orthorhombic CeRuGeH2 (Cmcm, No. 63) by r²SCAN -> magnetic moment 0.17 Bohr magnetons per atom
monoclinic Li3CePu2Se6 (C2/m, No. 12) by r²SCAN -> magnetic moment 0.00 Bohr magnetons per atom
monoclinic Sc8NiGa2 (C2/m, No. 12) by r²SCAN -> magnetic moment 0.00 Bohr magnetons per atom
YTiAu6 (Pmm2) by r²SCAN -> magnetic moment 0.00 Bohr magnetons per atom
Ca2Ni3Ga5 (Ibam) by r²SCAN -> magnetic moment 0.01 Bohr magnetons per atom
NiCoP2O7 (C2) by r2SCAN+U -> magnetic moment 0.00 Bohr magnetons per atom
tetragonal Ni5CuSb2 (I4/mmm, No. 139) by r²SCAN -> magnetic moment 0.15 Bohr magnetons per atom
ZrFe6Ga6 (Immm) by r²SCAN -> magnetic moment 1.07 Bohr magnetons per atom
BaCuAmO2(BO3) (P4bm) by r²SCAN -> magnetic moment 0.00 Bohr magnetons per atom
rhombohedral CsRu(NH3)6(ClO4)2Cl2 (R-3, No. 148) by r2SCAN+rVV10 -> magnetic moment 0.03 Bohr magnetons per atom
monoclinic Bi3MnSe6 (P21/m, No. 11) by r2SCAN+rVV10 -> magnetic moment 0.40 Bohr magnetons per atom
YMgZr2Ir4 (R-3m) by r²SCAN -> magnetic moment 0.12 Bohr magnetons per atom
MnPt3 (Cmmm) by r²SCAN -> magnetic moment 0.00 Bohr magnetons per atom; vs lab value: MnPt3 (Pm-3m): saturation moment per atom 1.01 μB
monoclinic Ca6LaZn2 (C2/m, No. 12) by r²SCAN -> magnetic moment 0.00 Bohr magnetons per atom
La4PdIn (F-43m) by r²SCAN -> magnetic moment 0.18 Bohr magnetons per atom
tetragonal CeRhIn5 (P4/mmm, No. 123) by r²SCAN -> magnetic moment 0.00 Bohr magnetons per atom
Ag2NiF8 (P21/c) by r2SCAN+U -> magnetic moment 0.00 Bohr magnetons per atom
tetragonal SrAg2F11 (I4/mcm, No. 140) by r²SCAN -> magnetic moment 0.00 Bohr magnetons per atom
cubic ZrCo4Ga (F-43m, No. 216) by r²SCAN -> magnetic moment 1.06 Bohr magnetons per atom
triclinic C12H8Cl2CoN4S2 (P-1, No. 2) by r2SCAN+rVV10 -> magnetic moment 0.03 Bohr magnetons per atom
monoclinic Tl2CaNpS4 (P2/m, No. 10) by r2SCAN+rVV10 -> magnetic moment 0.00 Bohr magnetons per atom
perovskite NaVF3 by r2SCAN+U -> magnetic moment 0.00 Bohr magnetons per atom
triclinic AuPuO5 (P-1, No. 2) by r²SCAN -> magnetic moment 0.00 Bohr magnetons per atom
tetragonal CoZn (P4/nmm, No. 129) by r²SCAN -> magnetic moment 0.88 Bohr magnetons per atom